Computed values

- TiRhPtCu (Pmmm): HSE06 hybrid DFT theoretical energy band gap 0.00 eV
- NiTa2Cl12 (P-1), -3.6% uniaxial strain along [100], other dimensions held: evGW0@r²SCAN theoretical energy band gap 4.52 eV
- NbLa₄As₂Te (#10), keeping the La₄SbAs₂Te lattice: HSE06 hybrid DFT theoretical energy band gap 0.00 eV
- NiAs-type BaO (P63/mmc), at 4 GPa: HSE06 hybrid DFT theoretical energy band gap 3.83 eV; vs experiment: BaO (rocksalt, Fm-3m) at ambient pressure: band gap 4.0 eV
- Ti4O5 (I4/m): MS-B86bl theoretical energy band gap 0.00 eV
- Zr₄ZnC₂Bi (#187), under biaxial strain of -2% in the (101̄0) plane: GGA-PBEsol theoretical energy band gap 0.00 eV
- downeyite (SeO₂), at a pressure of 1.5 GPa: r²SCAN+D3(BJ) theoretical energy band gap 4.01 eV
- zincblende SiGe (#216), uniaxial [001] strain of -2.4%: GFN1-xTB (tight binding) (remark: doubtful: the gap is so narrow that the bands may be crossed or inverted) theoretical energy band gap 0.14 eV; vs experiment: Si0.5Ge0.5 (alloy, amorphous): optical gap 1.45 eV (film, hydrogenated a-Si,Ge:H, about 50 at.% Ge, glow discharge, Tauc plot)
- NaLi2AgI4 (Aem2): HSEsol theoretical energy band gap 3.89 eV
- MoV₅Si₂ (#115): DFT-LDA theoretical energy band gap 0.00 eV
- CoRh₃ (#221), uniaxial [110] strain of -1.5%: PBEsol+SOC theoretical energy band gap 0.00 eV
- triclinic tetrathiafulvalene (C₆H₄S₄), at a pressure of 4.5 GPa: DSH theoretical energy band gap 2.81 eV
- Ru₂AlLaO₆ (#146): HSE03 theoretical energy band gap 1.15 eV
- ZnBa₂O₃ (#71), uniaxial [100] strain of +2%: HSE06 hybrid DFT theoretical energy band gap 2.11 eV
- Ti2W3Ni (C2), at 2 GPa: GGA-PBEsol theoretical energy band gap 0.00 eV
- PdIr₄Nb₅ (#123), +2% [001] uniaxial strain, lateral dimensions fixed: r2SCAN meta-GGA theoretical energy band gap 0.00 eV
- GeSe (#194), under biaxial strain of +2.4% in the (101̄0) plane: optB88-vdW theoretical energy band gap 0.00 eV; vs experiment: unstrained GeSe (Pnma): band gap 1.0 eV (single crystal, optical absorption)
- ZnRu₃Hf₄ (#123), keeping the Hf₄Fe₃Zn lattice: mBEEF theoretical energy band gap 0.00 eV
- C2H4Sb4 (P21/c), +1% biaxial strain in the (010) plane: HSE12s theoretical energy band gap 0.00 eV
- rutile VO₂, [001], [100] shear strain component = +4.5%: r²SCAN+D3(BJ) theoretical energy band gap 0.00 eV; vs experiment: unstrained VO2 (monoclinic): band gap 0.7 eV (semiconducting phase below 68 C)
- AgC₂N₃ (#62): HSE06 hybrid DFT theoretical energy band gap 4.80 eV
- ZnPb₃STe₃ (#160), keeping the Hg₃ZnSTe₃ lattice: HSE06 hybrid DFT theoretical energy band gap 0.00 eV
- LaLuO3 (Pm-3m): PBE0@PBE theoretical energy band gap 4.97 eV; vs experiment: LaLuO3 (Pnma): optical gap 5.6 eV (at an unstated temperature, on a single crystal)
- Al₂Cd₂Se₃Te₂ (#164), under biaxial strain of -3% in the (0001) plane: rev-vdW-DF2 theoretical energy band gap 0.71 eV